Calculated properties

With DFT-PBEsol, we obtain for monoclinic K2LaYTe4 [P2/m, monoclinic] a static dielectric constant of 13.3. Calculations on tetragonal zinc diphosphide [I4122, tetragonal] with DFT-r2SCAN yield a formation energy of -0.23 eV/atom. In the lab, ZnP2 (phase not stated) shows a formation enthalpy of -101.7 kJ/mol (298 K). Calculations on orthorhombic NbMo2Ir [Ama2, orthorhombic] with DFT-r2SCAN yield a volume of 15.9 Å³/atom. Calculations on tetragonal KNa2PO4 [I-42m, tetragonal] with DFT-PBEsol yield a volume of 13.9 Å³/atom. With DFT-HSE06, we obtain for Zr2PtPdSi2 [P-6m2] (remark: doubtful: it includes the strain energy of another functional's geometry) a formation energy of -1.02 eV/atom. With PET-OMat-S+D3(BJ) (machine-learned potential), we obtain for tetragonal MgZnGeS4 [I-4, tetragonal] a volume of 21.1 Å³/atom. Calculations on zinc-blende gallium nitride (pressure: 3 GPa) with DFT-r2SCAN (remark: without LO-TO splitting) yield a highest zone-center phonon of 562 cm-1. Experimentally, GaN (F-43m) at ambient pressure has a highest zone-centre phonon of 552 cm⁻¹. With PET-OMat-S (machine-learned potential), we obtain for tetragonal CoPt2Pd [P4/mmm, tetragonal] a lowest optical phonon at the zone centre (negative if imaginary) of 79.74 cm⁻¹.